Simulation summary

compound & space group & measured & theory & heat of formation [eV per atom] \\
\hline
Ca2MnGe2 & I41/amd & - & DFT (r2SCAN) & -0.65 \\
Lu2Fe3Si & P63/mmc & - & DFT (r2SCAN) & -0.35 \\
Cm2SeF4 & R-3m & - & DFT (r2SCAN) & -3.76 \\
Hf6Ta7B16 & Imm2 & - & DFT (r2SCAN) & -0.92 \\
Na2CdSe2 & Cc & - & hybrid DFT (HSE06) & -1.01 \\
Pr2FeCrO6 & P21/c & - & DFT (r2SCAN) & -2.91 \\
LiCu3TiS4 & P-43m & - & DFT (r2SCAN) & -0.97 \\
BaAg2SiO4 & I-42m & - & hybrid DFT (HSE06) & -1.89 \\
Zn2TiSe4 & I-42m & - & HSE06+D3 & -0.83 \\
Co3FeSe8 & R-3 & - & DFT (r2SCAN) & -0.30 \\
Ag3SbS3 & P6_3 & Ag3SbS3 (R3c): formation enthalpy -141 kJ/mol, or -0.2088 eV/atom (powder, 298 K, EMF with solid electrolyte) & r²SCAN+rVV10 & -0.08 \\
RbCuO & I41/amd & - & DFT (r2SCAN) & -0.97 \\
InTaS3I & Pca2_1 & - & r²SCAN+rVV10 & -0.91 \\
SnO & Pbca & SnO (P4/nmm): formation enthalpy -68.4 kcal/mol (single crystal, 298 K) & DFT (PBE) & -1.26 \\
MnTcSb2O6 & R3 & - & DFT (r2SCAN) & -1.56 \\
LiH2PO4 & Pna2_1 & formation enthalpy -1586.6 kJ/mol, or -2.0555 eV/atom (298 K) & r²SCAN+rVV10 & -1.97 \\
LiTiON & Imma & - & DFT (r2SCAN) & -2.20 \\
half-Heusler LiMgAs & - & - & hybrid DFT (HSE06) & -0.85 \\
TiFeCoAl & F-43m & - & DFT (PBE) & -0.58 \\
CsVOF3 & P4bm & - & DFT (r2SCAN) & -3.06 \\
HgO & P4_2/ncm & HgO (Pnma): formation enthalpy -90.8 kJ/mol (298 K) & r²SCAN+rVV10 & -0.40 \\
Sr2CuAuAs2 & Pmm2 & - & r²SCAN+rVV10 & -0.97 \\
Co3NiB4 & Pmm2 & - & DFT (r2SCAN) & -0.26 \\
CaAu7Si2 & Cmmm & - & DFT (r2SCAN) & -0.29 \\